| Crystal | Space group | System | Functional | Volume per atom [A^3/atom] | measured |
|---|---|---|---|---|---|
| KLaTiO4 (potassium lanthanum titanium oxide) | P4/nmm | at 7.5 GPa | PBEsol | 13.1 | KLaTiO4 (P4/nmm) at ambient pressure: volume = 14.20 Å³/atom (298 K, diffraction) |
| chalcopyrite zinc germanium arsenide | - | -3% uniaxial strain along [001] | CHGNet 0.3.0 (machine-learned potential) | 23.7 | unstrained ZnGeAs2 (I-42d): volume = 22.40 Å³/atom (diffraction) |
| orthorhombic tridymite (silicon dioxide) | C2221 | - | rigid-ion Morse (force field) | 15.2 | volume = 15.08 Å³/atom (diffraction) |
| Y-Cd compound YCd3 | Fm-3m | at 2 GPa | optB88-vdW | 22.7 | YCd3 (Fm-3m) at ambient pressure: volume = 25.45 Å³/atom (diffraction) |
| Sm2MnRhO6 (samarium manganese rhodium oxide) | P21/c | - | PBE+U | 12.1 | - |
| beryllium silicon nitride (BeSiN2) | P-6m2 | - | rev-vdW-DF2 | 9.6 | BeSiN2 (Pna21): volume = 8.36 Å³/atom (diffraction) |
| full-Heusler MnPd2Sb | - | - | PBE | 17.0 | volume = 16.57 Å³/atom (diffraction) |
| AgCu2Au | P3m1 | -2.4% biaxial strain in the (10-10) plane | PBEsol | 14.1 | - |